Simulation summary

Task: estimate the MACE-MPA-0+D3(BJ) (machine-learned potential) result for monoclinic Bi3AsSe6 (space group Cm).
Answer: V/N 27 A^3/atom

Q: What does GGA-PBEsol give for cubic perovskite BaTiO3?
A: The V/N is 13 A^3/atom.
As measured, BaTiO3 (Pm-3m) has a volume of 12.86 Å³/atom (diffraction).

Task: estimate the PBE+D3(BJ) result for AlAg (space group P4/mmm).
Answer: V/N 16 A^3/atom
In the lab, AlAg (R-3m) shows a volume of 17.18 Å³/atom (diffraction).

Task: estimate the PET-OMAD-S (machine-learned potential) result for HfZr2TiN2 (space group Amm2).
Answer: V/N 15 A^3/atom

Q: What does PET-OMAD-S (machine-learned potential) give for VSi2 (space group Fddd)?
A: The V/N is 12 A^3/atom.
In experiments on VSi2 (P6422), the volume is 12.82 Å³/atom (diffraction).

Q: What does SevenNet-l3i5 (machine-learned potential) give for Ru (space group Cmcm)?
A: The V/N is 14 A^3/atom.
Experimentally, Ru (P63/mmc) has a volume of 13.55 Å³/atom (diffraction).

Task: estimate the GGA-PBEsol result for monoclinic HgIn2Se4 (space group C2).
Answer: V/N 28 A^3/atom
In experiments on HgIn2Se4 (I-4), the volume is 28.00 Å³/atom (diffraction).

Task: estimate the CHGNet 0.3.0+D3(BJ) (machine-learned potential) result for monoclinic ordered W0.5Mo0.5Se2 (space group C2/m).
Answer: V/N 20 A^3/atom

Q: What does r²SCAN give for InGaAs2 (space group P3m1)?
A: The V/N is 26 A^3/atom.

Task: estimate the GGA-PBEsol result for orthorhombic Al4BSb5 (space group Imm2).
Answer: V/N 27 A^3/atom

Q: What does r²SCAN give for tetragonal PdAu2 (space group I4/mmm)?
A: The V/N is 17 A^3/atom.

Q: What does LDA give for SnSi (space group Cmc21)?
A: The V/N is 26 A^3/atom.